Computed values

crystal & symmetry & system & method & remark & result & experimental value \\
\hline
LiC(101) (Immm) on a Li2S(110) (Fm-3m) substrate & - & - & r2SCAN+rVV10 with HSE06 band edges & - & barrier height for holes going from LiC to Li2S -1.39 eV; barrier height for electrons going from Li2S to LiC -1.07 eV & - \\
1L-MoTeSe/1L-MoSTe & - & - & r2SCAN+rVV10 with HSE06 band edges & - & barrier height for electrons going from MoSTe to MoTeSe -0.825 eV & - \\
SiS2(110) (Ibam)/GaAs(110) (F-43m) interface, fit 2 & - & - & r2SCAN+rVV10 & - & work of separation per unit area 0.224 J m-2; shortest distance across the interface 3.39 Å; interface dipole barrier -0.401 eV & - \\
MgBe2N2(0001) (P-3m1) on a PtS2(0001) (P-3m1) substrate & - & - & r2SCAN+rVV10 with HSE06 band edges & - & barrier height for holes going from MgBe2N2 to PtS2 -0.112 eV; barrier height for electrons going from PtS2 to MgBe2N2 4.11 eV & - \\
Ba3Nb2O8(0001) (R-3m) on a MoSe2(0001) (P63/mmc) substrate & - & - & r2SCAN+rVV10 with HSE06 band edges & - & barrier height for holes going from Ba3Nb2O8 to MoSe2 -0.314 eV; barrier height for electrons going from MoSe2 to Ba3Nb2O8 4.47 eV & - \\
SiO2(101) (P41212)/KLaS2(0001) (R-3m) interface & - & - & r2SCAN+rVV10 & - & work of separation per unit area 0.613 J m-2; shortest distance across the interface 2.62 Å; interface dipole barrier 4.01 eV & - \\
MoZnAl2 & I-4m2 & partner: MgO(001) & r²SCAN & - & work of adhesion to the (001) face of MgO calculated with the r²SCAN meta-GGA 0.41 J m-2; W_ad/W_coh on MgO(001) (r2SCAN) 0.10 & - \\
P-3m1 Rb2PtC2(10-10) on Ia-3 Dy2O3(110) & - & - & r2SCAN+rVV10 with HSE06 band edges & 4f levels left out & barrier height for holes going from Rb2PtC2 to Dy2O3 2.39 eV; barrier height for electrons going from Dy2O3 to Rb2PtC2 -1.61 eV & - \\
BaMo/a-ZrO2 stack & - & - & r2SCAN with HSE06 band edges & a learned potential made the glass; doubtful & Φ_Bp 4.35 eV & - \\
Nb(110) (Im-3m)/PtSn2(110) (Fm-3m) interface & - & - & r2SCAN+rVV10 & - & work of separation per unit area 3.31 J m-2; shortest distance across the interface 2.80 Å; contact potential difference V_CPD 0.253 eV & - \\
Y6WO12(01-12) (R-3) on an Ag3PS4(110) (Pmn21) substrate & - & - & r2SCAN+rVV10 with HSE06 band edges & - & barrier height for holes going from Y6WO12 to Ag3PS4 -2.15 eV; barrier height for electrons going from Ag3PS4 to Y6WO12 -0.0292 eV & - \\
LiCu3 (100) surface & I4/mmm & - & r²SCAN & - & surface energy per unit area 1.3 J m-2 & - \\
Ir(111) on Pb-ended PbTiO3(100) (tetragonal perovskite structure) & - & - & r2SCAN+rVV10 with HSE06 band edges & - & Φ_Bn 1.36 eV & - \\
I4/mmm TaNi2(112) on P4mm PbTiO3(100) & - & - & r2SCAN+rVV10 & - & shortest distance across the interface 1.96 Å; interface dipole barrier -0.267 eV & - \\
ScAl3N4(010) (Cm) [wurtzite (11-20)] on a Bi2Te3(0001) (R-3m) substrate & - & - & r2SCAN+rVV10 with HSE06 band edges & - & barrier height for holes going from ScAl3N4 to Bi2Te3 -0.744 eV; barrier height for electrons going from Bi2Te3 to ScAl3N4 4.03 eV & - \\
Pd(100) (Fm-3m)/TaON(111) (P21/c) interface & - & - & r2SCAN+rVV10 & - & shortest distance across the interface 2.04 Å; interface dipole barrier 0.0891 eV & - \\
ScGe on top of Si(111) & - & - & r²SCAN & - & γ_int 0.642 J m-2 & - \\
Zn3P2(001) (P42/nmc) on a CaS(100) (Fm-3m) substrate & - & - & r2SCAN+rVV10 with HSE06 band edges & - & barrier height for holes going from Zn3P2 to CaS 2.90 eV; barrier height for electrons going from CaS to Zn3P2 0.678 eV & - \\
Cr2AlC(10-10) (P63/mmc)/ZnSnSb2(110) (I-42d) contact & - & - & r2SCAN+rVV10 with HSE06 band edges & this method failed a lab check: a barrier's change between two metals on one substrate & Φ_Bn 0.266 eV; Φ_Bp 0.0961 eV & - \\
Zr3Te(100) (I-4)/Ba2ZnO3(001) (C2/c) contact & - & - & r2SCAN+rVV10 with HSE06 band edges & this method failed a lab check: a barrier's change between two metals on one substrate & Φ_Bn 0.316 eV; Φ_Bp 4.15 eV & - \\
Fe5Ni4 & I4/mmm & - & r²SCAN & - & largest site-resolved magnetic moment 3.00 Bohr magnetons; magnetisation μ_0M 1.946 T; unsigned degree of spin polarisation at E_F 32 %; energy gain of the FM state over the most stable alternative spin configuration 103 meV per magnetic atom & - \\
Hf3Si2 on top of CdS(10-10) & - & - & r²SCAN & - & γ_int -0.0819 J m-2 & - \\
BP(110) (F-43m) on a Si(111) (Fd-3m) substrate, fit 4 & - & - & r2SCAN+rVV10 with HSE06 band edges & - & barrier height for holes going from BP to Si -0.545 eV; barrier height for electrons going from Si to BP 0.290 eV & - \\
MoSSe monolayer (S side down) in contact with W(110) & - & - & r2SCAN+rVV10 with HSE06 band edges & the sheet didn't stay whole; this method failed a lab check: a barrier's change between two contacts, against spectra & Φ_Bn 0.818 eV; Φ_Bp 1.13 eV & - \\
Al(110) (Fm-3m)/AgCu2PS4(110) (Pmn21) contact, fit 4 & - & - & r2SCAN+rVV10 with HSE06 band edges & this method failed a lab check: a barrier's change between two metals on one substrate & Φ_Bn 1.20 eV; Φ_Bp 1.29 eV & - \\
R-3m Sb2Te3(0001) on I-42d AgGaTe2(101) & - & - & r2SCAN+rVV10 with HSE06 band edges & - & barrier height for holes going from Sb2Te3 to AgGaTe2 0.0630 eV; barrier height for electrons going from AgGaTe2 to Sb2Te3 -0.784 eV & - \\
Ti5Se4(110) (I4/m)/Li2CN2(100) (I4/mmm) interface & - & - & r2SCAN+rVV10 & - & shortest distance across the interface 2.23 Å; interface dipole barrier 1.09 eV & - \\
Hf on top of Si(110) & - & - & r²SCAN & - & γ_int -0.678 J m-2 & - \\
CaF2-type NiSi2 & - & - & r²SCAN & - & cell volume per atom 13 Å³ per atom & volume = 13.17 Å³/atom (diffraction) \\
Cs2PtCl6(110) (Fm-3m) on a Ge(110) (Fd-3m) substrate, fit 2 & - & - & r2SCAN+rVV10 with HSE06 band edges & - & barrier height for holes going from Cs2PtCl6 to Ge -1.85 eV; barrier height for electrons going from Ge to Cs2PtCl6 0.632 eV & - \\
Tm2O2S(0001) (P-3m1)/Bi2Se3(0001) (R-3m) interface & - & - & r2SCAN+rVV10 & - & work of separation per unit area 0.296 J m-2; shortest distance across the interface 3.12 Å; interface dipole barrier 0.0345 eV & - \\
NaI(100) (Fm-3m)/Si(111) (Fd-3m) interface & - & - & r2SCAN+rVV10 & - & shortest distance across the interface 2.78 Å & - \\